[HSE06] AlCo2Si (Fm-3m), no spin: average DOS within approximately ±0.4 eV of the Fermi level = 0.645 states/eV per atom, total energy with respect to the ferromagnetically initialised solution = 429.1 meV per Co atom
[SCAN+rVV10] ZnMgSrSi2 (P4/nmm): average DOS within approximately ±0.4 eV of the Fermi level = 0.192 states/eV per atom
[r2SCAN+rVV10] TiHfAsSb (P3m1), P3m1 order with 38% unlike pairs: average DOS within approximately ±0.4 eV of the Fermi level = 0.471 states/eV per atom
[LDA] Pd5Fe3 (Cmmm), no spin: average DOS within approximately ±0.4 eV of the Fermi level = 2.199 states/eV per atom
[MS-B86bl] Zn3Pd2Ce (P6/mmm): average DOS within approximately ±0.4 eV of the Fermi level = 1.193 states/eV per atom, spin polarization P close to the Fermi level = 51.54 %, largest on-site spin moment = 0.785 μB
[PBEsol] GaAl2Zn3Co6 (Cmmm): average DOS within approximately ±0.4 eV of the Fermi level = 0.891 states/eV per atom, G_VRH = 103.3 GPa, Young's modulus E in the Hill approximation = 262.8 GPa, Poisson's ratio (Hill) = 0.272, longitudinal wave velocity of the polycrystalline aggregate = 6.321 km s⁻¹, vt (polycrystal) = 3.536 km s⁻¹
[optPBE-vdW] MoZrSi (Pnma): average DOS within approximately ±0.4 eV of the Fermi level = 0.486 states/eV per atom
[AM05] BiO2 (P4_2/mnm), started as rutile: average DOS within approximately ±0.4 eV of the Fermi level = 0.365 states/eV per atom
[HSE06] Pd7NiB4 (Cm), -2.4% uniaxial strain along [001]: average DOS within approximately ±0.4 eV of the Fermi level = 0.210 states/eV per atom
[r2SCAN] NbTaN2 (Pm), Pm order with 33% unlike pairs: average DOS within approximately ±0.4 eV of the Fermi level = 0.121 states/eV per atom, relative energy vs. the Pmm2 ordering with 25% heteroatomic pairs = -0.506 meV atom⁻¹
[PBEsol] Fe2MnSi (P4/mmm), spins parallel: average DOS within approximately ±0.4 eV of the Fermi level = 0.731 states/eV per atom, spin polarization P close to the Fermi level = 74.88 %, largest on-site spin moment = 2.568 μB
[HISS+SOC] Cu9In2Ge (P4/mmm), +2% biaxial strain in the (110) plane: average DOS within approximately ±0.4 eV of the Fermi level = 0.248 states/eV per atom, strain energy per atom = 6.986 meV atom⁻¹, mean in-plane normal stress in the tension-positive convention = 3.902 GPa
[MS-PBEl] Pd4MgO8 (R-3m) (remark: doubtful: the cells may differ in a second way, such as a distortion that only some of them made, so their differences needn't come from the stated change): average DOS within approximately ±0.4 eV of the Fermi level = 0.610 states/eV per atom
[r2SCAN] Sn2Mn3 (Pnma), +1.8% shear strain between [100] and [010]: average DOS within approximately ±0.4 eV of the Fermi level = 0.596 states/eV per atom, spin polarization P close to the Fermi level = -44.37 %, largest on-site spin moment = 3.809 μB; vs expt.: unstrained Sn2Mn3 (Pnma): ordered moment 2.3 μB (powder, for Mn, neutron diffraction at low temperature)
[r2SCAN] Pd3NbGe2 (P6_3/mmc), on the lattice of NbNi3Ge2: average DOS within approximately ±0.4 eV of the Fermi level = 0.554 states/eV per atom
[BEEF-vdW] Cr4V3 (R-3): average DOS within approximately ±0.4 eV of the Fermi level = 0.942 states/eV per atom
[OFR2] TiNi (P31m), at 4 GPa: average DOS within approximately ±0.4 eV of the Fermi level = 0.980 states/eV per atom, spin polarization P close to the Fermi level = 18.24 %, largest on-site spin moment = 0.340 μB
[r2SCAN] MnFe8Pt3 (Pmmm) (remark: not the ground state; doubtful: it relaxed to a cell whose proportions differ from the given one's by over 8%): average DOS within approximately ±0.4 eV of the Fermi level = 0.601 states/eV per atom, spin polarization P close to the Fermi level = -55.54 %, G_VRH = 52.42 GPa, Young's modulus E in the Hill approximation = 143.0 GPa, largest on-site spin moment = 3.874 μB, Poisson's ratio (Hill) = 0.364
[LDA] ZnLaHg4 (Pmma): average DOS within approximately ±0.4 eV of the Fermi level = 0.427 states/eV per atom
[revTPSS] thiospinel Co2NiS4: average DOS within approximately ±0.4 eV of the Fermi level = 0.548 states/eV per atom
[BEEF-vdW] MnIr (P4/mmm), +3.6% shear strain between [110] and [001]: average DOS within approximately ±0.4 eV of the Fermi level = 1.100 states/eV per atom, largest on-site spin moment = 2.584 μB, strain energy per atom = 10.03 meV atom⁻¹, shear component of the stress tensor = 6.625 GPa
[LDA] Ni4Ca4Si3Ge (R3), +4.5% biaxial strain in the (0001) plane: average DOS within approximately ±0.4 eV of the Fermi level = 0.426 states/eV per atom
[HSE06] Co2PuSi2 (Fmmm), +2.25% uniaxial strain along [100]: average DOS within approximately ±0.4 eV of the Fermi level = 0.263 states/eV per atom, largest on-site spin moment = 4.717 μB
[v2-sregTM] Ta4GaB (P4/mcc): average DOS within approximately ±0.4 eV of the Fermi level = 0.473 states/eV per atom